{"compound": "InGaAl6N8", "space_group": "C2/m", "method": "MACE-MPA-0 (machine-learned potential)", "E_f [eV atom⁻¹]": -0.82}
{"compound": "PdSn4", "space_group": "Ccce", "experimental value": "formation enthalpy -135 kJ/mol", "method": "r²SCAN", "remark": "doubtful: it includes the strain energy of another functional's geometry", "E_f [eV atom⁻¹]": -0.16}
{"compound": "Hg2Ge", "space_group": "Fm-3m", "method": "PET-MAD-S 1.6 (machine-learned potential)", "E_f [eV atom⁻¹]": 0.33}
{"compound": "SrBaF4", "space_group": "P4/mmm", "method": "r²SCAN+D3(BJ)", "remark": "doubtful: it includes the strain energy of another functional's geometry", "E_f [eV atom⁻¹]": -4.20}
{"compound": "MgSiO3 (magnesium metasilicate)", "space_group": "C2/m", "experimental value": "MgSiO3 (enstatite, Pbca): formation enthalpy -1545 kJ/mol, or -3.2019 eV/atom (298 K)", "method": "GGA-PBEsol", "E_f [eV atom⁻¹]": -2.71}
{"compound": "In2CoF4", "space_group": "I4/mmm", "method": "r²SCAN+rVV10", "remark": "doubtful: it includes the strain energy of another functional's geometry", "E_f [eV atom⁻¹]": -1.90}
{"compound": "GaInAl2N4", "space_group": "P4/mmm", "method": "PET-OMat-S+D3(BJ) (machine-learned potential)", "E_f [eV atom⁻¹]": -0.55}
{"compound": "PbSnTi2O6", "space_group": "P4/mmm", "method": "GGA-PBE", "E_f [eV atom⁻¹]": -2.21}